First-principles data

Compound, Space group, Case, Theory, Remark, net spin moment [μB per atom], experimental value
ScTi2VO6, R3, R3 order with 25% unlike pairs, GGA-PBEsol, -, 0.2, -
Ti2WMoCo8, P3m1, at 3 GPa, r²SCAN, -, 0.9, -
D022 VPt3, I4/mmm, -, r²SCAN, -, 0.3, "saturation moment per atom 0.025 μB (4.2 K, high-field magnetization to 150 kOe)"
FeRh3Al2, P4/mmm, "-2.4% biaxial strain in the (001) plane, other dimensions held", GGA-PBEsol, -, 0.7, -
FeV2S4, C2/m, -, r²SCAN, -, 0.6, -
Mg2MnCdSeTe3, Pm, on the lattice of Mg2CdHgSeTe3, HSE, -, 0.6, -
Fe2WCSn, P4/mmm, on the lattice of Fe2CrCSn, DFT-LDA, -, 0.7, -
CrAl2Mo2C5, R3m, -, SCAN+rVV10, -, 0.1, -
BaCuF6, R-3m, -, r²SCAN, -, 0.1, -
FeNi2B, Pnma, +0.5% biaxial strain in the (001) plane, GGA-PBEsol, -, 0.7, -
Mn3FeV2Al2, Fmmm, -, optPBE-vdW, doubtful, 0.4, -
C20H16Br4FeS8Se8, P-1, "-2.4% biaxial strain in the (010) plane, other dimensions held", DFT-LDA, -, 0.1, -
Y3Fe2B2N3, I4/mmm, spins alternating (101) planes, GGA-PBEsol, -, 0.0, -
Co4Ga3Pb, P4/mmm, on the lattice of Co4Ga3Ge, r²SCAN, -, 0.2, -
Co2FeSi, P42/mmc, -, BEEF-vdW, -, 1.3, Co2FeSi (L2_1): saturation moment per atom 1.5 μB
Cs2FeF6, P-3m1, spins alternating (0001) planes, DFT-LDA, -, 0.0, -
manganese trifluoride (MnF3), Pm-3m, -, GGA-PBEsol, -, 1.0, -
Ta2MoO6, P-31m, -, WC, -, 0.3, -
BaLaFeTaO6, Cm, -, TPSS, -, 0.0, -
MnTiSb2, P-3m1, spins 120° spiral, DFT-LDA, -, 0.0, -
Mn2Ir5Rh5, Pmmm, +4.5% shear strain between [010] and [100], DFT-LDA, -, 0.3, -
Pt7Co, Fm-3m, on the lattice of Ru7Co, mBEEF, -, 0.4, -
IrTl2PO8, Cmmm, -, DFT-LDA, doubtful: the smearing may have much effect on the result, 0.1, -
FeRhPdMn, I-4m2, at 3 GPa, r²SCAN-L, -, 0.1, -
Ni2Cu3Pt3Al2, Pm, -, GGA-PBEsol, -, 0.1, -
FePt3Ni12, P4/mmm, at 2 GPa, r²SCAN, -, 0.8, -
Fe3Ir2Pt4Ni3, P2/m, -, GGA-PBEsol, -, 1.1, -
Gd2B3C2, Cmmm, -, HSEsol, -, 2.1, -
Ti3Rh6Fe2Ir, C2/m, -, HSE, doubtful: the cell isn't fully relaxed, 0.8, -
Ti2Au3, Cmcm, -, BEEF-vdW, -, 0.3, -
FePt3Pd12, P4/mmm, at 5 GPa, GGA-PBEsol, -, 0.3, -
Pt3PdNi4, P4mm, -, HLE17, -, 0.5, -